Compound	Symmetry	Case	Method	Remark	Result	lab value
K₂PtS₂	Cmc2₁	-	r2SCAN	-	maximum first-shell bond length around potassium 4.198 Å	-
Ti₂WC₂Si	P6₃mc	-	HSE06	doubtful: it includes the strain energy of another functional's geometry	formation enthalpy -0.69 eV/atom	-
CsRbSn₂O₃	R3̄m	-	HISS	without LO-TO splitting	top zone-centre optical mode 730 1/cm	-
VNb₂CN₂	I4/mmm	-	LDA	-	N(E) within ~0.2 eV of E_F 0.542 states/eV per atom	-
Hf₂ZrSSe₅	Cm	-2% (001) biaxial strain	HSE06+D3	-	maximum first-shell bond length around hafnium 2.652 Å; strain perpendicular to the (001) plane 0.683 %	-
Ge₃Si₂C	P3m1	+1% (101̄0) biaxial strain	PBEsol	-	V/N 18.3 Å³ per atom	-
Sc₂In₂N	R3̄m	-	HSE06	doubtful: it includes the strain energy of another functional's geometry	formation enthalpy -1.00 eV/atom	-
VNi₂	Cmcm	-	HSE06	-	calculated band gap 0.00 eV	-
TiAuGa	F4̄3m	under biaxial strain of -3.6% in the (001) plane, other dimensions fixed	MS2	-	calculated band gap 0.66 eV	-
pyrite platinum diphosphide	-	-	MS-PBEl	-	V/N 15.5 Å³ per atom	volume 15.40 Å³/atom (diffraction)
nickel monoxide	Cmcm	-	HSEsol	-	net magnetization 0.00 μ_B/atom	-
Sr₂Mg₃O₅	Immm	ε_[001] = +1.6%, uniaxial	HISS	without LO-TO splitting	top zone-centre optical mode 605 1/cm	-
ordered Cs₀.₅Rb₀.₅Cd₀.₅Zn₀.₅F₃	F4̄3m	-	GAM	-	m_e* 0.44 m_e	-
WC-type ruthenium monoboride	-	+1.2% (112̄0) biaxial strain	HSE06	without LO-TO splitting	top zone-centre optical mode 525 1/cm	-
BaAgSnSb	Cmcm	-	HSE06	-	V/N 30.2 Å³ per atom	-
NiAl₄Si	P4/mmm	-	SCAN+rVV10	-	N(E) within ~0.2 eV of E_F 0.292 states/eV per atom	-
Ti₄Zn	I4/mmm	-2.4% (100) biaxial strain	MACE-MPA-0 (machine-learned potential)	-	lowest optical phonon frequency at Γ (imaginary shown as negative) 113.8 1/cm	-
TaNb₂Mn₃Co₃Ga₃	Imm2	-	PBEsol	-	ρ 10.03 g/cm^3; average nearest-neighbor distance 2.539 Å; lattice parameter a 4.152 Å; b 12.46 Å; lattice parameter c 5.872 Å; mean Ta–neighbor distance (8 nearest neighbors) 2.541 Å	-
ordered CdS₀.₇₅Te₀.₂₅	P3m1	-	PET-OMAD-S (machine-learned potential)	-	formation enthalpy -0.54 eV/atom	-
BaRh₃B₂	P6/mmm	-	r2SCAN	-	lattice parameter a 5.743 Å; lattice parameter c 2.958 Å; ρ 9.192 g/cm^3; average nearest-neighbor distance 2.344 Å; min. Rh–1NN distance 2.222 Å; maximum first-shell bond length around rhodium 2.222 Å	-
HfNb₂N	P4/nmm	+1% (001) biaxial strain	PET-MAD-S 1.6 (machine-learned potential)	without LO-TO splitting	top zone-centre optical mode 559 1/cm	-
ordered In₀.₂₅Al₀.₇₅As₀.₅Sb₀.₅	R3m	lattice fixed to that of InAl₃P₂Sb₂	HSE12s	-	calculated band gap 1.35 eV	-
K2NaLiTeSe	I212121	-	optB88-vdW	doubtful: the cell isn't fully relaxed	m_e* 0.23 m_e	-
W₆MoSn	Pm3̄	-	optB88-vdW	-	V/N 16.6 Å³ per atom	-